First-principles data

r2SCAN predicts that SnPbTe2 (P-6m2) (4 + 4 superlattice) has a crystallographic density Dx of 7.048 g/cm3, a mean nearest-neighbour distance of 3.242 Å, a lattice parameter a of 4.474 Å, a c of 31.59 Å, an average distance between Pb and its 6 nearest neighbours of 3.277 Å and an average distance between Sn and its 6 nearest neighbours of 3.226 Å.
PBEsol predicts that tetragonal MoRh2Ga (I4/mmm, tetragonal) has a lattice parameter a of 3.859 Å, a c of 7.511 Å, a crystallographic density Dx of 11.03 g/cm3, a mean nearest-neighbour distance of 2.692 Å and an average distance between Rh and its 12 nearest neighbours of 2.705 Å.
GW (G0W0 from r²SCAN) gives tetragonal SiS2 (I-42d, tetragonal) a calculated electronic band gap of 4.71 eV.
mTASK predicts that a sheet of SnGeTe2 (two layers, turned 180°, Sn over a deeper Te) (remark: doubtful: so small a gap may close between the k-points) has a calculated electronic band gap of 0.03 eV.
PBEsol gives orthorhombic PrNi2In (Pmma, orthorhombic) a formation energy from the elements of -0.39 eV atom⁻¹.
PBEsol gives orthorhombic CuInSeS (Pmm2, orthorhombic) (1:1 superlattice) a formation energy from the elements of -0.46 eV atom⁻¹.
GW (G0W0 from HSE06) predicts that monoclinic Al2SeSBrCl (Pm, monoclinic) (2:2 superlattice) has a strong-absorption edge at α = 10 × 10⁴ cm⁻¹ of 6.508 eV, an optical reflectivity at a wavelength of 589 nm of 10.25 %, a RI at 589 nm of 1.942, an extinction coefficient κ (λ = 589 nm) of 0.000, a RI at 193 nm of 2.616 and an extinction coefficient κ (λ = 193 nm) of 0.120.
PBEsol predicts that orthorhombic Ca2Pd2In (Immm, orthorhombic) has a formation energy from the elements of -0.70 eV atom⁻¹.
PBEsol gives Ti2W4MnCo (P21/m) (2 + 2 superlattice) a crystallographic density Dx of 13.69 g/cm3, a mean nearest-neighbour distance of 2.603 Å, a lattice parameter a of 6.065 Å, a lattice parameter b of 4.351 Å, a c of 8.687 Å and a β angle of the conventional unit cell of 90.08 degrees.
r²SCAN+D3(BJ)-ATM gives monoclinic CsRbH2Te2 (P21/m, monoclinic) (2:2 superlattice) a mean high-frequency relative permittivity of 3.203 and an orientationally averaged refractive index in the long-wavelength limit of 1.790.
r²SCAN+rVV10 predicts that a sheet of Ni3GeTe2 (two layers, turned 180°, Te over Te) has a density of states within about 0.2 eV of the Fermi energy of 0.527 states/eV per atom and a bilayer binding energy of 0.311 J m⁻².
PET-OMAD-S (machine-learned potential) predicts that Rb4CuAgP2 (Amm2) (2 + 2 superlattice) has a formation energy from the elements of -0.29 eV atom⁻¹.
PBEsol predicts that tetragonal W2B (I4/mcm, tetragonal) has a calculated electronic band gap of 0.00 eV. In experiments on W2B (I4/mcm), the band gap is 0 eV (a metal, no gap).
LDA predicts that hexagonal In2N (P63mc, hexagonal) has a density of states within about 0.4 eV of the Fermi energy of 0.265 states/eV per atom.
LDA predicts that B2 RhAl has a cell volume per atom of 12.9 Å3/atom.
HSE06 gives cristobalite-type GeO2 (P41212, tetragonal) a calculated electronic band gap of 5.55 eV. In experiments on GeO2 (rutile, P42/mnm), the band gap is 4.68 eV.